When Ba2Sr2AsSe2I [P2/m] is calculated with B3LYP, the theoretical band gap Eg is 1.70 eV. We ran r²SCAN0 on In5As2Sb3 [R3m] (-0.75% biaxial strain in the (11-20) plane) and found that its theoretical band gap Eg is 0.63 eV. Measurements on unstrained InAs0.4Sb0.6 (alloy, F-43m) find an optical gap of 0.1 eV (298 K, approximate composition of gap minimum; may be raised by Moss-Burstein shift, optical absorption). We ran LMBJ on CsRbTe2 [Pmc21, #26] (biaxially strained by -2% in the (001) plane) and found that its theoretical band gap Eg is 1.51 eV. When AgAl5NbTi [P4/mmm, #123] (in the unit cell of TiNbCuAl5) is calculated with BEEF-vdW, the theoretical band gap Eg is 0.00 eV. When AlCoNiTi [Pmmm, #47] is calculated with HSE06, the theoretical band gap Eg is 0.00 eV. When Mg3HgTe4 [Pm] (on the lattice of Cd3HgTe4) is calculated with HSE06, the theoretical band gap Eg is 1.76 eV. We ran HSE06 on ClCs5I4 [Immm, #71] and found that its theoretical band gap Eg is 4.89 eV. When As3Ga4P [I-42m, #121] is calculated with ωB97X, the theoretical band gap Eg is 5.69 eV. Experimentally, As3Ga4P (alloy, F-43m) has a band gap of 1.72 eV (film, photoluminescence). We ran optB88-vdW on GeMgPdPt [Pmmm, #47] and found that its theoretical band gap Eg is 0.00 eV. We ran AM05 on Cu3Hf2Rh [P4mm, #99] (8 GPa) and found that its theoretical band gap Eg is 0.00 eV. When Ga3Ge2O14SbSr3 [P321, #150] (biaxially strained by +1.5% in the (0001) plane) is calculated with HSE06, the theoretical band gap Eg is 4.94 eV. When GaIn3N5Sc [R3m, #160] (biaxially strained by -1.5% in the (0001) plane) is calculated with MS2, the theoretical band gap Eg is 0.48 eV. When CaPbS2 [C2/m, #12] is calculated with r²SCANh, the theoretical band gap Eg is 2.61 eV. We ran HSE06 on CuNi4Sc [F-43m, #216] and found that its theoretical band gap Eg is 0.00 eV. We ran LAK on B3 AlAs (uniaxially strained by -1.5% along [110]) and found that its theoretical band gap Eg is 2.07 eV. Experimentally, unstrained AlAs (zincblende, F-43m) has a band gap of 2.15 eV (300 K, indirect, excitonic gap, photoluminescence). When F6PbSr [R-3, #148] (applied [1-100]–[11-20] shear of +4.5%) is calculated with HSE06, the theoretical band gap Eg is 6.06 eV. When Al2Cu2SeTe3 [C2, #5] is calculated with CAM-B3LYP, the theoretical band gap Eg is 4.70 eV. We ran HSE06 on MgIn2S4 [I-42m] and found that its theoretical band gap Eg is 2.77 eV. We ran WC on ZrRuAuZn [Pmmm] and found that its theoretical band gap Eg is 0.00 eV. When B1 OZn (uniaxially strained by -0.75% along [001]) is calculated with DD-RSH-CAM, the theoretical band gap Eg is 3.70 eV. Measurements on unstrained OZn (P63mc) find a band gap of 3.2 eV (bulk). We ran HISS on TiMnTe4 [P-3m1] (at 1.5 GPa) and found that its theoretical band gap Eg is 0.00 eV. When F4InY [C2/c, #15] is calculated with DD-RSH-CAM, the theoretical band gap Eg is 4.92 eV. When Ga2InP3 [P3m1, #156] (biaxially strained by -1.6% in the (0001) plane) is calculated with HSE06, the theoretical band gap Eg is 1.95 eV. We ran PBEsol on KRhS2 [R-3m, #166] and found that its theoretical band gap Eg is 0.95 eV. When AcHgIO6 [P312, #149] (biaxially strained by +3% in the (10-10) plane) is calculated with HSE06, the theoretical band gap Eg is 2.96 eV. We ran SCAN+rVV10 on LiInGe2O6 [R3] and found that its theoretical band gap Eg is 2.56 eV. We ran DD-r²SCANH on Ca2Cl6Pb [C2/m, #12] (in the unit cell of Ca2PbBr6) and found that its theoretical band gap Eg is 6.66 eV. When Ca2LaO3 [P-3m1] is calculated with HSE06, the theoretical band gap Eg is 0.00 eV. We ran r²SCAN on CaO4W [I41/a, #88] (+2% strain along the [001] axis, no transverse cell relaxation) and found that its theoretical band gap Eg is 4.62 eV. We ran TPSSh on Cs2KInCl6 [R-3] and found that its theoretical band gap Eg is 4.84 eV. We ran HSE06 on Al2OSc6 [Fm-3m, #225] and found that its theoretical band gap Eg is 0.00 eV. When AgAl4Cu [P4/mmm, #123] (in the unit cell of AgCuGa4) is calculated with HSE06, the theoretical band gap Eg is 0.00 eV.